Simulation summary

PBE+D4 run on HgS (P63mc), neutral Hg vacancy (site 3 of 3), 36-atom cell finished: maximum local spin moment = 0.000 μB
PBEsol0 run on trigonal Al3PAs2 (#156), Ge at the P position, 1 in 4 (remark: doubtful) finished: total spin magnetic moment of the cell = 0.500 μB, maximum local spin moment = 0.114 μB
DFT-PBE run on Hf3TiC4 (R-3m), P substituting for C (next to 3 Hf and 3 Ti), 1 in 16 finished: density of states within about 0.4 eV of the Fermi energy = 0.174 states/eV per atom
DFT-PBE run on tetragonal Au2NaK5O2 (#139) finished: polycrystalline shear modulus in the Voigt-Reuss-Hill approximation = 13.93 GPa, Young's modulus (Voigt–Reuss–Hill average) = 34.66 GPa, Γ-point frequency of the computational cell's topmost phonon branch = 334.4 cm⁻¹
SCAN run on monoclinic PbSnSi4C2Ge4 (#8) finished: density of states within about 0.4 eV of the Fermi energy = 0.155 states/eV per atom
PBE+D3(BJ) run on monoclinic ordered HfTe1.5S1.5 (#6), ultrathin sheet, 2 layers (remark: doubtful) finished: density of states within about 0.2 eV of the Fermi energy = 0.162 states/eV per atom
hybrid DFT (HSE06) run on beta-gallium monosulfide (#194), ultrathin sheet, 4 layers finished: calculated band-gap energy = 2.50 eV [lab value: GaS (hexagonal layered, P63/mmc): optical gap 3.02 eV (few layers, film, 2 layers, UV-visible absorption spectroscopy)]
DFT-PBE run on RuNiSnSi (Pmn21), (100) surface, 5.5 Å film finished: surface energy = 1.62 J/m2
DFT-PBE run on monoclinic ordered Sc0.5In0.5N (#5) finished: mean bond length at the In site for 6-fold coordination = 2.339 Å
PET-OMat-S (machine-learned potential) run on tetragonal Al4CuRu (#97) (remark: without LO-TO splitting) finished: highest-frequency Γ mode without LO–TO splitting = 363 cm⁻¹
MACE-MPA-0+D3(BJ) (machine-learned potential) run on tetragonal ZrHf3Sr2Ba2O12 (#99) finished: formation enthalpy = -3.58 eV atom⁻¹
PBE+D3(BJ) run on laitakarite (Bi4Se3), neutral Se vacancy (3-fold site), 28-atom cell finished: mean outward relaxation of the nearest neighbours around the defect = -0.179 Å, max. displacement of host atoms = 0.183 Å
MACE-MPA-0 (machine-learned potential) run on trigonal Sn4TaS10 (#164), neutral S vacancy (site 3 of 5), 45-atom cell, from the pure elements (remark: doubtful: it includes the strain energy of another functional's geometry) finished: defect formation enthalpy ΔH_f = 1.75 eV
DFT-PBEsol run on CdGeBrCl5, sheet (remark: doubtful) finished: VBM depth below vacuum = 7.39 eV
DFT-PBEsol run on trigonal SnAl3Li4Sr4 (#156) finished: calculated band-gap energy = 0.00 eV
DFT (r2SCAN) run on trigonal Al2Mg (#164), neutral Mg self-interstitial, 24-atom cell, Al-rich (remark: doubtful: it includes the strain energy of another functional's geometry) finished: defect formation enthalpy ΔH_f = 3.15 eV